gadolinium aluminate perovskite (1 0 0), film 8.0 angstroms in thickness by GGA-PBEsol -> calculated E_gap 2.92 eV; vs experimental value: bulk GdAlO3 (Pnma): optical gap 7.08 eV (host exciton energy)
Ta2PdS6 (C2/m), Te incorporated on the S sublattice (TeS) (site 2 of 3), 1-in-18 replacement by rVV10 -> DOS within ~0.4 eV of E_F 0.148 states/eV per atom
Pb2SnS2Te (11-20) (P-3m1), film 4.3 angstroms in thickness by r²SCAN -> average nearest-neighbor distance 2.727 Å, z_max − z_min of the slab's atomic positions 2.212 Å, smallest interatomic separation 2.620 Å
K2ScSbTe4 (P2/m) by r²SCAN -> unit-cell edge length a 7.678 Å, unit-cell edge length b 4.392 Å, unit-cell edge length c 8.521 Å, D_calc 4.567 g/cm3, average nearest-neighbor distance 3.127 Å, ∠(a, c) of the conventional cell 107.1 degrees
CaLa4Y (1 1 0) (P4/mmm), film 10.4 angstroms in thickness by GGA-PBEsol -> DOS within ~0.2 eV of E_F 1.750 states/eV per atom
CsZnBr3 (C2/m) by GGA-PBEsol -> electron band mass 0.35 m_0
Ca2AgIn8 (P4/mmm), neutral In interstitial, 44-atom cell by HSE -> DOS within ~0.4 eV of E_F 0.348 states/eV per atom
AgAuCl4 (silver tetrachloroaurate) (C2/c), two-dimensional (2D) nanosheet, layer count 2 by r2SCAN+D3(BJ) -> cleaving energy 0.25 J m⁻²